With DFT-PBEsol, we obtain for TaCoCu₄ [F-43m, cubic] (remark: without LO-TO splitting) a highest zone-center phonon of 424 cm-1.
Calculations on ordered CsK₁.₅Na₀.₅H₂F [C2, monoclinic] (+1% biaxial strain in the (001) plane) with r²SCAN+SOC yield an energy relative to the unstrained cell of 0.433 meV/atom and a mean in-plane stress, positive in tension of 0.294 GPa.
Calculations on ScRhCuSi₂ [F222, orthorhombic] with HSEsol+SOC yield a density of states within about 0.4 eV of the Fermi level of 0.436 states/eV per atom.
With N12, we obtain for Rb₂MnSnS₄ [I-42m, tetragonal] a largest spin moment on one atom of 4.134 μB.
With DFT-r2SCAN, we obtain for B19 WIr a formation energy of -0.30 eV/atom.
With PBEsol+DMFT, we obtain for hexagonal TiB₂ a largest lasting moment of a d shell in the paramagnet of 0.000 μB, a largest instantaneous moment of a d shell of 1.552 μB and a mass enhancement of the quasiparticles of 1.083.
Experiment gives Ti2O3 (R-3c) a volume of 10.53 Å³/atom (diffraction). With DFT-r2SCAN, we obtain for corundum-type Ti₂O₃ [R-3c, rhombohedral] a volume of 10.3 Å³/atom.
Calculations on Ba₃MgO [Pm-3m, cubic] (-2% biaxial strain in the (001) plane) with DFT-HSE06 yield a lowest optical phonon at the zone centre (negative if imaginary) of -96.33 cm⁻¹.
Calculations on Rb₂NaGaI₄ [P2/m, monoclinic] with r²SCAN+SOC yield a calculated band gap of 3.31 eV.
With HSEsol, we obtain for CuMgAs [P6₃mc, hexagonal] (remark: doubtful) a calculated band gap of 0.45 eV.
Calculations on YRh₂Sn [I4/mmm, tetragonal] with DFT-PBEsol yield an elastic Debye temperature of 308.0 K.
With HSE06+D3(BJ), we obtain for ordered Ta₃Te₁.₅S₀.₅ [Amm2, orthorhombic] (-2% uniaxial strain along [010]) a density of states within about 0.2 eV of the Fermi level of 0.456 states/eV per atom, an energy relative to the unstrained cell of 6.308 meV/atom and a uniaxial stress, positive in tension of -5.313 GPa.
As measured, Ca4LaB3O10 (Cm) at ambient pressure has a volume of 13.01 Å³/atom (diffraction). Calculations on Ca₄LaB₃O₁₀ [Cm, monoclinic] (at 7.5 GPa) with MACE-MPA-0 (machine-learned potential) yield a volume of 12.4 Å³/atom.
Calculations on ordered CdS₀.₂₅Se₀.₅Te₀.₂₅ [P2/m, monoclinic] with DFT-PBEsol (remark: without LO-TO splitting) yield a highest zone-center phonon of 177 cm-1.
Calculations on SrZn₂GaSi [I4mm, tetragonal] with OFR2 yield a density of states within about 0.2 eV of the Fermi level of 0.246 states/eV per atom.
When YZnAsO (P4/nmm) is measured, the band gap is 1.9 eV (optical). Calculations on YZnAsO [P4/nmm] with DD-PBE0 yield a calculated band gap of 1.78 eV.